B2 ScIr [Pm-3m] by DFT-r2SCAN -> cell length a 3.218 angstrom, theoretical density 11.82 g/cc, ⟨dNN⟩ 2.787 angstrom, average nearest-neighbor distance around Ir (CN = 8) 2.787 angstrom; vs expt.: a = 3.206 Å (diffraction)
Fr2PIBr4 [I4mm] by DFT-PBEsol -> wavenumber of the lowest-lying optical phonon at the Brillouin zone centre (negative if imaginary) 27.46 cm^-1, one-third of the trace of the high-frequency dielectric tensor 3.833, orientationally averaged refractive index in the long-wavelength limit 1.958, birefringence (ne − no) -0.152
BaCuAuF6 [C2] by WC -> magnetic moment per atom 0.0 μB/atom
CaAgSb [P63mc] by DFT-r2SCAN -> bulk elastic modulus 55 GPa
Nb2S5 [C2/m] by DFT-r2SCAN (remark: doubtful: it relaxed to a cell whose proportions differ from the given one's by over 8%) -> hole effective mass mh* harmonically averaged over directions 1.071 m₀, Hill shear modulus 9.72 GPa, VRH-averaged elastic modulus E 24.85 GPa, Hill-averaged Poisson ratio 0.279, aggregate compressional wave velocity VP 3.334 km/s
In2GaAl2As5 [R3m] by HISS -> calculated minimum vertical band gap 1.420 eV, hole effective mass mh* harmonically averaged over directions 0.196 m₀
B2 ruthenium monoaluminide, uniaxial ε_[111] = -4.5%, ε⊥ = 0 by DFT-PBEsol (remark: without LO-TO splitting) -> maximum zone-center phonon frequency (no LO-TO splitting) 399 cm^-1
Sc2Y [I4/mmm] by SCAN+rVV10 -> V/N 27 Å3/atom
Pb2Zn3S3Te2 [R3m] by DFT-r2SCAN -> DOS near EF (about ±0.2 eV) 0.112 states/eV per atom
Ca8AgPd3 [P422] by DFT-HSE06 -> ΔHf -0.5 eV atom⁻¹
MnPtNi4 [Cmmm] by DFT-PBEsol -> bulk elastic modulus 219 GPa
MgTi5 [P-6m2], external pressure of 5 GPa by DFT-r2SCAN -> cell length a 2.909 angstrom, c 14.07 angstrom, theoretical density 4.246 g/cc, ⟨dNN⟩ 2.807 angstrom, minimum distance from Mg to its nearest neighbors 2.909 angstrom, longest Mg bond length in the first coordination shell 3.037 angstrom
ordered Mg0.75Hg0.25Te [P-43m], +3% axial strain in the [001] direction by WC -> calculated energy band gap 1.1 eV
La2Ni2Sn [Immm] by DFT-PBEsol (remark: without LO-TO splitting) -> maximum zone-center phonon frequency (no LO-TO splitting) 163 cm^-1
TiTe2 (titanium(IV) telluride) [Fd-3m] by mBEEF -> DOS near EF (about ±0.4 eV) 0.430 states/eV per atom
MgCl2 (anhydrous magnesium chloride) [P63mc] by HSE06+D3(BJ) -> V/N 21 Å3/atom; vs expt.: MgCl2 (P-3m1): volume 22.68 Å³/atom (diffraction)